r2SCAN+D3(BJ) run on arsenic sulfoiodide [Pnma], -1% equibiaxial strain in (001) finished: energy relative to the unstrained cell = 0.971 meV/atom, mean in-plane stress, positive in tension = -0.538 GPa
PET-OMat-S (machine-learned potential) run on LaNbCoAu [Amm2] finished: lowest optical phonon at the zone centre (negative if imaginary) = 69.36 cm⁻¹
PBE run on Hg2BiBr [R3m], at the lattice parameters of Hg2BiCl finished: mean distance to the nearest neighbour = 2.905 Å, mean distance from the Br site to its 4 nearest neighbours = 3.124 Å
PET-MAD-S 1.6 (machine-learned potential) run on TaVCN [Cm] finished: formation energy = -0.89 eV/atom
r²SCAN run on HfV4N5 [Immm] finished: volume = 9.4 Å³/atom
PBEsol run on AuCu3Sn4 [C2/m], strained +1.5% in shear between [010] and [100] finished: mean distance to the nearest neighbour = 2.587 Å, shortest distance from Cu to its first shell of neighbours = 2.492 Å, longest distance from Cu to its first shell of neighbours = 2.784 Å
PBEsol run on ScAl [Fd-3m] finished: density of states within about 0.2 eV of the Fermi level = 1.246 states/eV per atom, mean Fermi velocity = 2.917 10⁵ m/s
r²SCAN run on BaSnTi2O6 [P4/mmm] (remark: doubtful) finished: electron effective mass = 0.65 m_e
LDA run on B4NPAs2 [Pmm2], at 4.5 GPa finished: volume = 12.8 Å³/atom
r²SCAN run on TaNbN2 [Cm], -2% biaxial strain in the (010) plane finished: volume = 12.8 Å³/atom
LDA run on Ge2SSe [Pmc2_1] finished: volume = 20.5 Å³/atom
MACE-MPA-0 (machine-learned potential) run on YScNb2O8 [P2] finished: volume = 12.7 Å³/atom
PBE+D3(BJ) run on Bi4Se3Te3 [P2/m] finished: formation energy = -0.31 eV/atom
LDA run on Nb2CN [Imm2], +1.5% equibiaxial strain in (001) finished: density of states within about 0.2 eV of the Fermi level = 0.540 states/eV per atom, mean Fermi velocity = 3.292 10⁵ m/s
PET-OMAD-S+D3(BJ) (machine-learned potential) run on SrPbAsI [Pmm2] (remark: without LO-TO splitting) finished: highest zone-center phonon = 188 cm-1
RPBE run on cubic caesium hexafluoroaluminate finished: volume = 22.2 Å³/atom [observed: volume 20.26 Å³/atom (diffraction)]
LDA+U run on manganous chloride, ultrathin sheet finished: electron affinity = 3.70 eV
optB88-vdW run on antimony(V) fluoride [P6_3/mmc] finished: volume = 14.9 Å³/atom
SevenNet-0 (machine-learned potential) run on Mo2Ru3 [P-3m1] finished: volume = 14.8 Å³/atom
PBEsol run on CsRbSnF6 [P3m1], +2% equibiaxial strain in (10-10) finished: lattice constant c = 5.007 Å, density = 4.505 g/cm³, mean distance to the nearest neighbour = 2.217 Å, shortest distance from Sn to its first shell of neighbours = 1.989 Å, longest distance from Sn to its first shell of neighbours = 1.996 Å, strain normal to the (10-10) plane = -1.583 %
PET-OMat-S (machine-learned potential) run on TiNbV2N4 [P3m1] finished: bulk modulus = 236 GPa
PBEsol run on In2GaN3 [P3m1] finished: elastic constant C44 = 51.83 GPa, Poisson's ratio (Hill average) = 0.317, Vickers hardness (empirical estimate) = 9.249 GPa, longitudinal speed of sound in a polycrystal = 5.838 km/s, transverse speed of sound in a polycrystal = 3.024 km/s, elastic Debye temperature = 417.1 K
PBE run on GaP [R-3m], +1.5% biaxial strain in the (0001) plane, other dimensions held finished: energy relative to the unstrained cell = 5.245 meV/atom, mean in-plane stress, positive in tension = 2.499 GPa
LDA run on Na2Ga2Se3Te [P3m1], at the lattice parameters of In2Ga2Se3Te finished: density of states within about 0.2 eV of the Fermi level = 0.794 states/eV per atom
PBE run on HfWO5 [Pmn2_1], uniaxial strain ∥ [001]: -1.5% finished: calculated smallest direct gap = 0.909 eV
PBEsol run on W2MoO9 [Cmmm], -2.25% biaxial (001) strain at constant perpendicular cell length finished: energy relative to the unstrained cell = 23.86 meV/atom, mean in-plane stress, positive in tension = -11.38 GPa
LDA run on WSnTe4 [P3m1] finished: density of states within about 0.2 eV of the Fermi level = 0.535 states/eV per atom
PBE run on Ca3SiO [Imma], +2% equibiaxial strain in (001) finished: longest distance from Ca to its first shell of neighbours = 2.426 Å, strain normal to the (001) plane = -0.932 %
PBE run on tetragonal barium dicarbide finished: lattice constant a = 4.393 Å, lattice constant c = 7.252 Å, density = 3.830 g/cm³, mean distance to the nearest neighbour = 1.841 Å, shortest distance from Ba to another atom = 2.994 Å [observed: a = 4.4, c = 7.06 Å (C11 type), density 3.9 g/cm³ (X-ray density)]
LDA run on germanium(II) telluride, ultrathin sheet finished: hole mass (harmonic mean over directions) = 0.091 m_e
PBE+D3(BJ) run on ZnPb3O4 [P4mm], uniaxial strain ∥ [100]: -0.5% (remark: without LO-TO splitting) finished: highest zone-center phonon = 483 cm-1
PBEsol run on CuAl2B6 [C2/m], -1.2% equibiaxial strain in (001) finished: longest distance from Al to its first shell of neighbours = 2.439 Å, strain normal to the (001) plane = 1.345 %